Simulation summary

Task: estimate the r2SCAN+rVV10 result for GaBiPo (R-3m).
Answer: formation energy per atom -0.14 eV atom⁻¹

Task: estimate the r²SCAN result for Rb₃Pd₂CuTe₂ (rubidium palladium copper telluride) (C2/m).
Answer: atomic volume 30.1 Å3/atom

Q: What does r²SCAN give for LuBi(PO₄)₂ (P3₂21)?
A: The density is 5.52 g/cm3, the ΔE vs. competing phases is 51 meV atom⁻¹ and the E_coh per atom is 5.63 eV atom⁻¹.

Task: estimate the r²SCAN result for LiSb3O4I2 (P1).
Answer: density 5.39 g/cm3, ΔE vs. competing phases 34 meV atom⁻¹ and E_coh per atom 3.54 eV atom⁻¹

In experiments on HfSiSe (P4/nmm), the volume is 18.27 Å³/atom (diffraction).
Task: estimate the r2SCAN+rVV10 result for HfSiSe (P4/nmm).
Answer: atomic volume 18.1 Å3/atom

Task: estimate the GGA-PBEsol result for CeThPoO6 (Imm2).
Answer: formation energy per atom -2.83 eV atom⁻¹

Q: What does r²SCAN give for CsAgSnF₆ (cesium silver tin fluoride) (P312)?
A: The computed E_gap is 3.16 eV.

Q: What does r²SCAN give for huntite-type TbAl₃(BO₃)₄?
A: The density is 4.38 g/cm3 and the ΔE vs. competing phases is -12 meV atom⁻¹.